First-principles data

compound & symmetry & functional & remark & atomic volume [Å³/atom] & experiment \\
\hline
Sn$_4$AuIr & P4/mmm & DFT (r2SCAN) & - & 23.2 & - \\
Al$_2$Ni$_2$CoTi & Cmmm & PET-OMat-S (machine-learned potential) & - & 12.5 & - \\
NaCl-type USb & - & DFT-PBEsol & - & 28.3 & volume = 29.66 Å³/atom (diffraction) \\
Ca4Pd3Zn & Pmm2 & r2SCAN+rVV10 & - & 23.7 & - \\
InTi$_3$N & C2/m & DFT (r2SCAN) & - & 15.0 & - \\
Zr3Ni4Bi2Sb2 & I-42m & SevenNet-0 (machine-learned potential) & - & 21.2 & - \\
Al$_6$Rh$_3$WNb$_2$ & Cmmm & hybrid DFT (HSE06) & - & 14.5 & - \\
Ti3CrN4 & R-3m & DFT-PBEsol & - & 9.1 & - \\
Mg3Hf2TaN6 & C2/m & DFT (r2SCAN) & - & 10.9 & - \\
Bi$_4$Se$_7$S & Cm & rev-vdW-DF2 & - & 27.3 & - \\
Cu$_2$Np$_2$RbCsS$_6$ & Amm2 & DFT-PBEsol & - & 24.3 & - \\
Ru$_4$TiSi$_2$Ge & Pmmm & LAK & - & 13.6 & - \\
Cs2CeI6 & Fm-3m & SevenNet-0 (machine-learned potential) & - & 51.4 & - \\
HgZr & P4/mmm & DFT (LDA) & - & 19.9 & volume = 20.65 Å³/atom (diffraction) \\
Ir$_4$Zr$_4$SiGe$_3$ & Pm & SevenNet-0 (machine-learned potential) & - & 17.0 & - \\
GaZrSe & P4/nmm & MACE-MPA-0 (machine-learned potential) & - & 19.7 & - \\
Pd$_2$PtGe$_4$ & P$\bar{1}$ & PET-OMat-S (machine-learned potential) & - & 17.6 & - \\
PdFe$_5$ & P2/m & hybrid DFT (HSE06) & - & 13.0 & - \\
Ga$_2$WHf$_2$ & P4/mbm & DFT-PBEsol & - & 17.3 & - \\
Al$_3$PtFeMn & I4/mmm & DFT (r2SCAN) & doubtful & 13.6 & - \\
CoFeLaB$_2$ & I$\bar{4}$m2 & BEEF-vdW & - & 13.5 & - \\
RuCa$_2$Si$_2$ & C2/m & DFT (r2SCAN) & - & 20.8 & - \\
SnZrS$_3$Se & Pmn2$_1$ & rVV10 & - & 24.5 & - \\
Na$_2$MgSiSe$_4$ & Fmm2 & DFT-PBEsol & - & 27.3 & - \\